formula & space group & expt. & functional & remark & result \\
\hline
CrF$_{2}$ (chromium(II) fluoride) & P2$_{1}$/c, #14 & volume 12.96 Å³/atom (diffraction) & DFT-PBE & - & volume 14 Å³/atom \\
wurtzite beryllium oxide & - & electronic permittivity 3 (alpha, 300 K, approximate) & B3LYP & - & clamped-ion dielectric permittivity ε(∞) 2.89 \\
NaS$_{2}$Yb & R$\bar{3}$m, #166 & - & HSE06+D3 & - & computed E$_{g}$ (direct) 2.51 eV \\
CrSb$_{2}$ (chromium diantimonide) & Pnnm, #58 & band gap 0.14 eV (orthorhombic marcasite, electrical resistivity) & HSE06+D3 & D3 may have made this false & computed electronic band gap 0.0 eV \\
half-Heusler titanium nickel tin & F$\bar{4}$3m, #216 & - & PBE+D3 & - & C33 242 GPa; C44 70.5 GPa; C66 70.5 GPa \\
Cs$_{2}$Hg$_{3}$S$_{4}$ & Ibam, #72 & a = 6.278, b = 11.601, c = 14.431 Å (293 K, diffraction, on the paper's own axes) & BEEF-vdW & - & unit-cell edge length a 6.493 Å; unit-cell edge length b 12.131 Å; c-axis lattice parameter 14.842 Å \\
FeB-type titanium monoboride & - & - & r2SCANh & - & magnetization M 0.0 μB/atom \\
tetragonal barium molybdate & - & bulk modulus 56 GPa (scheelite, high-pressure synchrotron powder X-ray diffraction) & rVV10 & - & bulk elastic modulus 66 GPa \\